Calculated properties

PW91 predicts that the neutral point defect Co_Be in BeCo₂Si (beryllium cobalt silicide) (#225) (32-atom simulation cell) has a DOS within ~0.4 eV of E_F of 0.593 states/eV per atom, a near-E_F spin polarization of -13.31 %, a net spin magnetisation per cell of 2.096 Bohr magnetons and a largest atomic spin magnetic moment of 1.024 Bohr magnetons. r2SCAN predicts that a (100) slab of Pt-Cu compound PtCu₂ (#139) (4.1 Å slab) (remark: doubtful: the cell's symmetry or starting geometry may have kept it from a lower structure) has an average nearest-neighbour interatomic distance of 2.487 Å, an extent of the slab's atomic coordinates along the surface normal of 3.342 Å and a shortest nearest-neighbor distance of 2.405 Å. r²SCAN+rVV10 predicts that the neutral point defect V_F (site 3 of 3) in RbKAl₂F₈ (rubidium potassium aluminum fluoride) (#65) (24-atom supercell, elemental reference states) (remark: doubtful: it includes the strain energy of another functional's geometry) has a formation energy of 7.26 eV. PBE predicts that a GeSiTi(001) slab (#15) (10.9 Å slab) has a surface energy of 1.66 J m⁻². TPSS gives MgZnO2 (P3m1) a theoretical lowest direct bandgap of 1.752 eV. In experiments on MgZnO2 (alloy, P63mc), the band gap is 4.5 eV (film). r²SCAN+rVV10 predicts that the point defect F_O (1-fold site) in CuO₆Pb₂Te (#87) (1/30 substitution) has a net spin magnetisation per cell of 4 Bohr magnetons and a largest atomic spin magnetic moment of 0.654 Bohr magnetons. MACE-MPA-0 (machine-learned potential) predicts that a neutral Se-on-Mo antisite in WMoS2Se2 (P-6m2) (24-atom cell, from the pure elements) (remark: doubtful: it includes the strain energy of another functional's geometry) has a formation energy of 4.76 eV. PBEsol gives the (010) surface of InAlGa2S6 (Cm) (7.4 Å film) a surface energy of 0.52 J m⁻². r2SCAN predicts that Bi substituting for Sn in Ba2TiSnO6 (Fm-3m) (1 in 4) has a unit-cell edge length a of 8.193 Å, a mean distance between the dopant and its 6 nearest neighbours of 2.179 Å and a change in average atomic volume of 2.296 %. PBE gives the (11-20) surface of delta-WN (P-6m2) (8.6 Å film) a DOS within ~0.2 eV of E_F of 0.519 states/eV per atom. r2SCAN predicts that the neutral point defect V_Sb in N₂SbTh₂ (#139) (25-atom supercell at -2% (001) epitaxial strain) has a DOS within ~0.4 eV of E_F of 0.217 states/eV per atom. HSE06 gives a CsGaS₂-mC16(001) slab (11.0 Å slab) a theoretical energy band gap of 3.68 eV. PBE predicts that a (111) slab of cesium hexachlorohafnate (Cs₂HfCl₆) (#225) (17.8 Å slab) has a CBM depth below vacuum of 2.55 eV. r2SCAN predicts that the point defect P_C (site 2 of 4) in 8H-silicon carbide (#186) (P doping level: 12.5%) has a unit-cell edge length a of 3.117 Å, a cell parameter along the c axis of 21.05 Å, a mean distance between the dopant and its 4 nearest neighbours of 2.204 Å and a change in average atomic volume of 7.102 %. r²SCAN+rVV10 gives the (010) surface of TaWMo2Si8 (Cmm2) (3.9 Å film) (remark: doubtful: it includes the strain energy of another functional's geometry) a surface energy of 2.64 J m⁻². PBE gives a (110) slab of HfSnO₄ (hafnium tin oxide) (#109) (9.6 Å slab) a theoretical energy band gap of 2.46 eV. PBE predicts that a (100) slab of MgCu₂SnSe₄ (magnesium copper tin selenide) (#12) (6.3 Å slab) has a DOS within ~0.2 eV of E_F of 0.451 states/eV per atom. PBEsol gives the point defect C_N (next to 1 Ga and 3 In) in InGaAlN₃ (indium gallium aluminum nitride) (#156) (1/18 substitution) (remark: doubtful: the moment doesn't fit the electron count, so bands are partly filled on this k-mesh) a net spin magnetisation per cell of 0.750 Bohr magnetons and a largest atomic spin magnetic moment of 0.224 Bohr magnetons. PBE gives a (10-10) slab of cadmium telluride (CdTe) (ca. 12 Å thick, outermost tellurium exchanged for sulfur) a theoretical energy band gap of 0.96 eV. PBE+D3(BJ) gives the point defect Cl_S in cinnabar (mercuric sulfide) (#154) (1/12 substitution) a theoretical largest energy gap near the Fermi level of 0.750 eV and a theoretical electronic gap between occupied and empty levels of 0.000 eV. In the lab, undoped HgS (red, P3121) shows a band gap of 2.07 eV. PBEsol gives a (11-20) slab of Hf₂CoCuGe₂ (hafnium cobalt copper germanide) (#160) (8.2 Å slab) an average nearest-neighbour interatomic distance of 2.445 Å, an extent of the slab's atomic coordinates along the surface normal of 6.239 Å and a shortest nearest-neighbor distance of 2.390 Å. PBEsol gives a GePd₂Si(100) slab (#31) (5.2 Å slab) a DOS within ~0.2 eV of E_F of 0.379 states/eV per atom. PBE predicts that an AsGaInSb(11-20) slab (#160) (8.8 Å slab) has an average nearest-neighbour interatomic distance of 2.606 Å, an extent of the slab's atomic coordinates along the surface normal of 7.755 Å and a shortest nearest-neighbor distance of 2.506 Å. PET-MAD-S 1.6 (machine-learned potential) predicts that the neutral point defect Sᵢ in S₇SeSn₄ (#160) (24-atom supercell, elemental reference states) has a formation energy of 1.51 eV.